In the lab, unstrained PbO2 (P42/mnm) shows a volume of 13.88 Å³/atom (diffraction).
Task: estimate the LDA result for beta-PbO2 in P4_2/mnm (+1.5% uniaxial strain along [100]) (remark: doubtful: the cells may differ in a second way, such as a distortion that only some of them made, so their differences needn't come from the stated change).
Answer: volume per atom 14 Å3/atom

Experiment gives CrSi2 (P6422) a volume of 12.02 Å³/atom (diffraction).
Q: What does WC give for CrSi2 in P4/mmm (remark: not the ground state)?
A: The volume per atom is 13 Å3/atom.

Q: What does PBEsol give for YGa3N4 in Pmm2?
A: The volume per atom is 13 Å3/atom.

Q: What does PBEsol give for Na2CuAs in Cmcm (+1% uniaxial strain along [001])?
A: The volume per atom is 21 Å3/atom.

Q: What does r2SCAN+D3(BJ) give for NbPt2Se3Te3 in P3m1?
A: The volume per atom is 24 Å3/atom.

Q: What does PBEsol give for HfNbTi2N4 in Cmmm?
A: The volume per atom is 10 Å3/atom.

Task: estimate the HSE06 result for ordered CSi0.25Ge0.75 in R3m.
Answer: volume per atom 12 Å3/atom

Q: What does r²SCAN give for TiRhZn in P-3m1?
A: The volume per atom is 14 Å3/atom.

Task: estimate the r2SCAN+rVV10 result for PtCuAl2 in I-4m2.
Answer: volume per atom 14 Å3/atom

Task: estimate the r²SCAN result for Ti2AuB2 in Cmmm.
Answer: volume per atom 12 Å3/atom

Task: estimate the PBEsol result for SnS2 in Fd-3m.
Answer: volume per atom 23 Å3/atom

Task: estimate the PET-MAD-S 1.6+D3(BJ) (machine-learned potential) result for Cd4Mg3Se2Te5 in R3m.
Answer: volume per atom 32 Å3/atom

Task: estimate the r²SCAN result for ordered Mg0.5Zn0.5Cu in P4/mmm.
Answer: volume per atom 14 Å3/atom

Q: What does PBEsol give for Rh2Ga2Sn in P-3m1?
A: The volume per atom is 17 Å3/atom.

Measurements on Ag2Te (P21/c) find a volume of 22.61 Å³/atom (diffraction).
Q: What does PET-OMAD-S (machine-learned potential) give for Ag2Te in P2_12_12_1?
A: The volume per atom is 22 Å3/atom.

Task: estimate the MACE-MPA-0 (machine-learned potential) result for TaRu5 in Cmmm.
Answer: volume per atom 15 Å3/atom

Task: estimate the PBEsol result for HgPdAu6 in I4/mmm.
Answer: volume per atom 17 Å3/atom

Task: estimate the SevenNet-0 (machine-learned potential) result for MnNiO2 in Cmmm.
Answer: volume per atom 10 Å3/atom

Task: estimate the WC result for InAl2NP2 in I-4m2 (-1.5% uniaxial strain along [001]).
Answer: volume per atom 18 Å3/atom

Measurements on RhAs (Pnma) find a volume of 15.09 Å³/atom (diffraction).
Q: What does HSE06 give for RhAs in P63/mmc?
A: The volume per atom is 16 Å3/atom.

When Ru2Si3 (P-4c2) is measured, the volume is 13.47 Å³/atom (diffraction).
Q: What does HSEsol give for Ru2Si3 in P-3m1?
A: The volume per atom is 14 Å3/atom.

Task: estimate the r2SCAN+rVV10 result for ScIr2Pb in Fm-3m.
Answer: volume per atom 17 Å3/atom

Q: What does HSEsol give for PtNi5 in P-6m2 (+1.5% biaxial strain in the (0001) plane) (remark: doubtful)?
A: The volume per atom is 12 Å3/atom.

Q: What does PBEsol give for FrLiHgS2 in I-4m2?
A: The volume per atom is 25 Å3/atom.

Task: estimate the MS-B86bl result for Hf2ZnN in R-3m (-2.4% biaxial strain in the (0001) plane).
Answer: volume per atom 15 Å3/atom

When TaPt2 (Cmcm) is measured, the volume is 15.90 Å³/atom (diffraction).
Task: estimate the WC result for TaPt2 in I4/mmm.
Answer: volume per atom 16 Å3/atom

Q: What does PBEsol give for Al4N3P in P3m1?
A: The volume per atom is 12 Å3/atom.

Q: What does WC give for ordered Si0.5Ge0.25Sn0.25 in P3m1 (-2% biaxial strain in the (10-10) plane)?
A: The volume per atom is 24 Å3/atom.

Q: What does PBEsol give for MgCd2HgS4 in Amm2?
A: The volume per atom is 24 Å3/atom.

Task: estimate the rev-vdW-DF2 result for ordered PdGe0.4Si0.6 in P4/mmm.
Answer: volume per atom 15 Å3/atom

Task: estimate the PBEsol result for AuCu6Zn in P4/mmm.
Answer: volume per atom 12 Å3/atom

Task: estimate the SevenNet-l3i5 (machine-learned potential) result for NbWMo4 in Cmmm.
Answer: volume per atom 16 Å3/atom